We ran PET-OMat-S (machine-learned potential) on MgCuP in No. 189 and found that its bulk modulus is 95 GPa.
We ran DFT-PBEsol on β-lithium orthovanadate (-0.75% biaxial strain in the (001) plane) and found that its volume is 10.4 Å³/atom. Experiment gives unstrained Li3VO4 (Pmn21) a volume of 10.65 Å³/atom (diffraction).
We ran DFT-r2SCAN on Ta2NbW3 in No. 65 (-1% biaxial strain in the (001) plane) and found that its unit-cell edge length a is 3.193 Å, its lattice constant b is 4.552 Å, its c is 13.78 Å, its mass density is 16.68 g/cc, its mean nearest-neighbour distance is 2.780 Å and its shortest center-to-vertex distance in the Ta coordination polyhedron is 2.780 Å.
When CoVSi2 in No. 123 is calculated with PET-OMat-S (machine-learned potential), the volume is 11.8 Å³/atom.
When Zn2SSe in No. 129 is calculated with DFT (LDA), the E_form is -0.53 eV atom⁻¹.
When Mo2SSe3 in No. 187 (+0.75% biaxial strain in the (0001) plane) is calculated with HSE06@PBE, the computed Eg^dir is 1.410 eV.
When PrBiTe2Cl2 in No. 99 (+1% uniaxial strain along [110]) is calculated with PBE+D3(BJ), the volume is 27.5 Å³/atom.
We ran DFT-r2SCAN on PtPdTe4 in No. 14 (-2.4% uniaxial strain along [001]) and found that its computed energy band gap is 0.00 eV.
We ran PBE+D3(BJ) on CaF2 in Fm-3m (-0.5% uniaxial strain along [001]) and found that its volume is 13.6 Å³/atom. Experiment gives unstrained CaF2 (Fm-3m) a volume of 13.50 Å³/atom (100 K, diffraction).
When ZrFeP in No. 62 is calculated with DFT-PBE, the unit-cell edge length a is 6.320 Å, the lattice constant b is 3.755 Å and the c is 7.067 Å.
When ZrTi5N6 in No. 12 (-1% biaxial strain in the (001) plane) is calculated with DFT-r2SCAN, the largest N–ligand distance in the first coordination shell is 2.200 Å and the out-of-plane strain ε⊥ for the (001) orientation is 0.716 %.
We ran RPBE on HfTi3 in No. 187 and found that its volume is 19.2 Å³/atom.
When CaZnAsI in No. 25 is calculated with TASK, the computed energy band gap is 2.42 eV.
When Pb2HfNbO6 in No. 123 is calculated with DFT-PBEsol, the unit-cell edge length a is 4.071 Å, the c is 8.158 Å, the mass density is 9.601 g/cc, the mean nearest-neighbour distance is 2.194 Å and the minimum pair distance r_min around Pb sites is 2.869 Å.
When B2 CoFe in No. 221 (+1.6% uniaxial strain along [001]) is calculated with DFT-PBE, the mass density is 8.193 g/cc, the mean nearest-neighbour distance is 2.472 Å, the shortest center-to-vertex distance in the Fe coordination polyhedron is 2.472 Å, the largest Fe–ligand distance in the first coordination shell is 2.472 Å and the mean strain normal to the load axis is -0.556 %. In the lab, unstrained CoFe (wairauite, Pm-3m) shows a density of 8.2 g/cm³.
When Fe4PtNi3 in No. 12 (+0.5% biaxial strain in the (001) plane) is calculated with SevenNet-0 (machine-learned potential), the volume is 11.8 Å³/atom.
We ran HSE06@PBE on Hf5SiN8 in R-3m (at 5 GPa) and found that its computed Eg^dir is 2.435 eV.
We ran DFT-PBE on TaNbCN in No. 156 (+2.4% biaxial strain in the (0001) plane, other dimensions held) and found that its mean nearest-neighbour distance is 2.072 Å, its shortest center-to-vertex distance in the C coordination polyhedron is 2.063 Å and its largest C–ligand distance in the first coordination shell is 2.125 Å.
We ran PET-OMat-S (machine-learned potential) on CuInSTe in No. 24 and found that its volume is 26.2 Å³/atom.
When HFeO2 in No. 2 (at 4 GPa) is calculated with DFT (LDA), the net magnetization is 0.00 μB per atom.
We ran SevenNet-0 (machine-learned potential) on GaInAsSb in No. 160 (+1.5% uniaxial strain along [0001]) (remark: without LO-TO splitting) and found that its highest optical phonon frequency at Γ is 190 cm⁻¹.
We ran GFN1-xTB (tight binding) on AlB3N4 in No. 44 (at 3 GPa) and found that its volume is 9.9 Å³/atom.
When zinc metasilicate in No. 44 (-1.2% biaxial strain in the (100) plane) is calculated with DFT-PBEsol, the volume is 8.6 Å³/atom. Measurements on unstrained ZnSiO3 (C2/c) find a volume of 11.05 Å³/atom (diffraction).
When HfSSe in No. 10 (-0.5% uniaxial strain along [001]) is calculated with PBE+D3(BJ), the lowest ω_opt(Γ) (< 0 if imaginary) is 58.87 cm⁻¹.
When TaWMoC3 in No. 146 is calculated with DFT-PBEsol, the E_form is -0.23 eV atom⁻¹.
When PbSnCl6 in No. 146 is calculated with PBE+D3, the volume is 30.1 Å³/atom.
When h-BN in P63/mmc (+2.25% shear strain between [11-20] and [1-100]) is calculated with optB88-vdW, the lowest ω_opt(Γ) (< 0 if imaginary) is 57.46 cm⁻¹.
When ScGe2NbO6 in No. 38 (-3% biaxial strain in the (001) plane) is calculated with DFT-HSE06, the computed Eg^dir is 4.068 eV.
We ran DFT-PBE on ε-iron monosilicide (-2% uniaxial strain along [001]) and found that its volume is 10.9 Å³/atom.
When Hg3Sb2 in Pn-3m is calculated with DFT-PBEsol, the E_form is 0.21 eV atom⁻¹.
When willemite-II silicon nitride in No. 220 (at 15 GPa) is calculated with DFT-r2SCAN (remark: doubtful), the directional harmonic mean hole mass ⟨1/mh*⟩⁻¹ is 1.304 m₀.
When Mg7ZnO8 in P2/m (+1.5% biaxial strain in the (010) plane) is calculated with DFT-r2SCAN, the computed Eg^dir is 4.198 eV.